Simulation summary

tetragonal lithium aluminide in P4/mmm, #123 / PET-OMat-S (machine-learned potential) / formation energy from the elements: -0.11 eV atom⁻¹ [measured: LiAl (Fd-3m): formation enthalpy -13 kcal/mol, or -0.282 eV/atom (298 K)]
Tl6NbAsSe8 in P-43m, -3% biaxial strain in the (001) plane, other dimensions held / DFT-PBE / calculated energy gap: 0.51 eV
monoclinic In3N6Sc2Y in Cm, #8 / DFT-PBEsol / conduction-band effective mass: 0.20 m₀
rhombohedral Cd2ClSb in R-3m, #166 / PET-OMat-S (machine-learned potential) (remark: without LO-TO splitting) / maximum zone-center phonon frequency (no LO-TO splitting): 122 cm-1
cubic Hf4O12SnZn3 in Im-3, #204 / DFT-PBEsol / lattice constant a: 7.778 Å / density: 8.616 g/cm³ / average nearest-neighbor distance: 2.079 Å / min. O–1NN distance: 2.034 Å / longest O bond length in the first coordination shell: 2.074 Å
L10 GaTi / PET-OMAD-S (machine-learned potential) / Hill-averaged shear modulus G_H: 61.32 GPa / VRH Young's modulus: 156.0 GPa / stiffness matrix element C11: 175.6 GPa / stiffness matrix element C12: 71.55 GPa / stiffness matrix element C13: 87.46 GPa / stiffness matrix element C33: 185.0 GPa
rhombohedral GaMgO4Sc in R3m, #160, +3% uniaxial strain parallel to [0001] / DFT (LDA) / calculated energy gap: 3.16 eV
orthorhombic ordered In0.5Ga0.5P0.75As0.25 in Pmm2, #25, -2% uniaxial strain parallel to [100] / HSE06@PBE / calculated smallest direct gap: 1.271 eV
rhombohedral ordered LiTa0.5Nb0.5O3 in R3, #146 / DFT-PBE / min. optical phonon freq. at Γ (imag. as negative): 139.0 cm-1
orthorhombic NbO8Ti2V in Immm, #71, under biaxial strain of -2.4% in the (010) plane / PET-OMat-S (machine-learned potential) / atomic volume: 10.7 Å^3/atom
TiBiSc2O6 in R32 / PW91 / net magnetic moment μ: 0.07 Bohr magnetons per atom
trigonal Hf4W in P-3m1, #164, under 0.5 GPa / DFT (LDA) / lattice constant a: 3.092 Å / lattice constant c: 23.89 Å / density: 15.08 g/cm³ / average nearest-neighbor distance: 2.930 Å / avg. NN distance at the W site (12 neighbors): 2.916 Å
tetragonal FeGeNi2 in P4/mmm, #123, under biaxial strain of -1% in the (001) plane / DFT (r2SCAN) (remark: not the ground state; doubtful) / atomic volume: 11.4 Å^3/atom
zinc-blende CdS in F-43m / DFT-PBE / polycrystalline Poisson's ratio ν (Hill average): 0.353 / longitudinal wave speed c_L in a polycrystal: 4.103 km/s / v_t (polycrystal): 1.956 km/s / Θ_D (elastic): 221.5 K [measured: CdS (P63mc): Debye temperature 215 K (from elastic constants, low-temperature limit, T = 0); CdS (hexagonal, P63mc): Poisson's ratio 0.38 (polycrystal, 293 K); CdS (wurtzite, P63mc): longitudinal speed of sound 4.24 km/s, transverse speed of sound 1.84 km/s]
SrCaZr2O6 in P4/mmm / PBE+U / atomic volume: 14.4 Å^3/atom
tetragonal BrClInNa in P4mm, #99 / DFT-PBEsol / hole conductivity effective mass (directional harmonic mean): 0.861 m₀
Tl-2201 (Tl-2201) in I4/mmm, #139, under biaxial strain of +0.75% in the (100) plane / DFT-PBE / lattice constant c: 24.03 Å / density: 7.615 g/cm³ / average nearest-neighbor distance: 2.145 Å / min. Cu–1NN distance: 1.944 Å / longest Cu bond length in the first coordination shell: 1.968 Å [measured: unstrained Tl2Ba2CuO6 (I4/mmm): density 8.06 g/cm³; unstrained Tl2Ba2CuO6 (tetragonal I4/mmm): a = 3.9, c = 23.2 Å]
Ta2O5 in Pmmn, +0.75% uniaxial strain along [001] / PET-OMat-S (machine-learned potential) / atomic volume: 14.2 Å^3/atom [measured: unstrained Ta2O5 (Pmmm): volume 12.73 Å³/atom (diffraction)]
monoclinic Ge4PdPt3 in Pm, #6, -2% uniaxial strain parallel to [010] / DFT-PBE / atomic volume: 16.7 Å^3/atom
tetragonal silicon carbide in I-4m2, #119, under biaxial strain of +1% in the (001) plane / DFT (r2SCAN) (remark: doubtful) / E(ε) − E(0): 1.139 meV atom⁻¹
MgZnSSe in Pmm2 / DFT-PBE / lattice constant a: 4.022 Å / lattice constant b: 4.056 Å / lattice constant c: 5.731 Å / density: 3.565 g/cm³ / average nearest-neighbor distance: 2.436 Å
Ag4MgGe in P-6m2 / DFT-PBE / atomic volume: 18.1 Å^3/atom
B2 PtTi in Pm-3m, #221 / r²SCAN+rVV10 / DOS within ~0.2 eV of E_F: 1.248 states/eV per atom / average Fermi velocity: 4.287 10⁵ m/s
tetragonal F2In2Mg3O5 in I4/mmm, #139 / DFT (r2SCAN) / hole conductivity effective mass (directional harmonic mean): 0.758 m₀
monoclinic Ga2InN6Sc3 in Cm, #8 / MACE-MPA-0 (machine-learned potential) / formation energy from the elements: -0.94 eV atom⁻¹
monoclinic AuCu2Sn3 in Cm, #8, under biaxial strain of +1.5% in the (001) plane / DFT (r2SCAN) / longest Cu bond length in the first coordination shell: 2.895 Å / lattice strain perpendicular to the (001) planes: -1.445 %
sulvanite copper tantalum sulfide / DFT-PBE / calculated smallest direct gap: 2.339 eV
tetragonal O2PbSeZr in P4/mmm, #123 / DFT-PBEsol / lattice constant a: 4.138 Å / lattice constant c: 5.425 Å / density: 7.319 g/cm³ / average nearest-neighbor distance: 2.369 Å / min. O–1NN distance: 2.069 Å / longest O bond length in the first coordination shell: 2.069 Å
hexagonal Fe2Ta in P63/mmc, #194 / DFT-PBE / DOS within ~0.4 eV of E_F: 1.302 states/eV per atom / degree of spin polarisation around E_F: -10.43 % / max. atomic spin moment m_s: 1.348 μ_B
TaVRu2 in P4/mmm, -2.25% biaxial strain in the (001) plane / DFT (r2SCAN) / atomic volume: 14.3 Å^3/atom
AuNiIn in P63/mmc / MACE-MPA-0 (machine-learned potential) / atomic volume: 16.5 Å^3/atom
B13N2 in R-3m, at 8 GPa / DFT (r2SCAN) / atomic volume: 6.9 Å^3/atom [measured: B13N2 (R-3m) at ambient pressure: volume 7.00 Å³/atom (297 K, diffraction)]